DFT results

Q: What does GGA-PBEsol give for InPt₅ (P2/m)?
A: The average DOS within approximately ±0.4 eV of the Fermi level is 0.843 states/eV per atom.

Task: estimate the r²SCAN result for SrLu2Se4 (Fd-3m).
Answer: calculated bandgap 2.76 eV

Q: What does GGA-PBEsol give for ordered Mg₂Si₀.₅Ge₀.₅ (R3̄m)?
A: The shear modulus (VRH average) is 45.39 GPa, the Hill-averaged Young's modulus is 106.8 GPa, the elastic stiffness c11 is 115.2 GPa, the elastic stiffness c12 is 24.96 GPa, the elastic stiffness c13 is 25.02 GPa and the elastic stiffness c33 is 115.5 GPa.

Task: estimate the GGA-PBEsol result for CdHg3Te4 (Amm2).
Answer: maximum phonon frequency at Γ (simulation cell) 152.2 cm^-1 and E_mix (ref. CdTe and HgTe, both P42/mnm) 3.105 meV/atom

Q: What does r²SCAN give for Sn₂Ba₃O₇ (Cmmm)?
A: The electron effective mass is 0.32 m_0.

Task: estimate the HSE result for wurtzite gallium nitride (remark: without LO-TO splitting).
Answer: highest optical phonon frequency at Γ 705 cm^-1
In the lab, GaN (P63mc) shows a highest zone-centre phonon of 692 cm⁻¹ (300 K, inelastic x-ray scattering).

Q: What does r²SCAN give for ordered Ga₀.₅Al₀.₅P (C2/m) (at 2 GPa)?
A: The unit cell dimension a is 13.00 Å, the unit cell dimension b is 3.821 Å, the c-axis length is 6.616 Å, the D_calc is 3.254 g/cm³, the nearest-neighbor distance averaged over all atoms is 2.284 Å and the smallest first-neighbour distance of gallium is 2.369 Å.

Task: estimate the GGA-PBEsol result for CaPb2SnTe4 (P2/m).
Answer: enthalpy of formation -0.66 eV/atom

Task: estimate the LDA result for ordered Ge₀.₂₅Si₀.₇₅ (P6̄m2) (-1% biaxial strain in the (0001) plane).
Answer: mean atomic volume 20.0 Å^3/atom

Task: estimate the r2SCAN0 result for YLu₅O₉ (P31m) (on the lattice of La5YO9).
Answer: calculated lowest direct bandgap 5.633 eV

Task: estimate the r2SCAN+SOC result for Ge5C3 (Cm) (+2% biaxial strain in the (001) plane).
Answer: average DOS within approximately ±0.2 eV of the Fermi level 0.070 states/eV per atom

Task: estimate the vdW-DF3-opt2 result for ordered Zr₀.₅Ti₀.₅PdCuIn (P4̄m2).
Answer: mean atomic volume 16.3 Å^3/atom

Task: estimate the TASK result for HgZnSeS (Cc) (-1.2% uniaxial strain along [010]).
Answer: calculated bandgap 1.44 eV

Task: estimate the GGA-PBEsol result for NaCd2GaSe3S (Cm).
Answer: m_h* (harmonic average over directions) 0.328 m_0, shear modulus (VRH average) 12.96 GPa, Hill-averaged Young's modulus 35.37 GPa, maximum phonon frequency at Γ (simulation cell) 332.7 cm^-1, E_mix (ref. NaCd₂GaS₄ and NaCd₂GaSe₄, both I4̄2m) 1.479 meV/atom and Poisson's ratio (Voigt–Reuss–Hill average) 0.364

Q: What does MACE-MPA-0 (machine-learned potential) give for La₃As₂Sb (P3̄m1)?
A: The lowest zone-center optical phonon frequency (negative if imaginary) is 73.70 cm^-1.

Task: estimate the rVV10 result for ZrSnS2Te2 (P3m1) (-0.75% uniaxial strain along [11-20]).
Answer: lowest zone-center optical phonon frequency (negative if imaginary) 20.49 cm^-1